First-principles data

1. ZrTaNb2N4 [P-6m2], +1.5% strain applied along the [0001] axis: PET-MAD-S 1.6 (machine-learned potential) volume 11 Å³/atom
2. AlGaN2 [P3m1]: LDA calculated smallest direct gap 3.020 eV
3. calcium orthostannate (Ca2SnO4) [Pbam], -1.5% strain applied along the [001] axis: PBE+D3 volume 13 Å³/atom [expt.: unstrained Ca2SnO4 (Pbam): volume 13.02 Å³/atom (diffraction)]
4. MgGeSSe [R3m]: HSE06 calculated smallest direct gap 1.705 eV
5. TiCr3O6 [R3], +2% [1-100] uniaxial strain, lateral dimensions fixed: PBEsol mean distance to the nearest neighbour 1.958 Å, shortest distance from Cr to its first shell of neighbours 1.956 Å, longest distance from Cr to its first shell of neighbours 2.026 Å
6. zinc(II) selenide (ZnSe) [P4/nmm], (001) plane strained biaxially by +3%: PBEsol+D3(BJ)-ATM volume 20 Å³/atom [expt.: unstrained ZnSe (F-43m): volume 22.76 Å³/atom (diffraction)]
7. WZ indium(III) arsenide: PBEsol+D3(BJ) volume 28 Å³/atom [expt.: InAs (F-43m): volume 27.79 Å³/atom (diffraction)]
8. In2AlP2As [P3m1]: PET-MAD-S 1.6 (machine-learned potential) volume 25 Å³/atom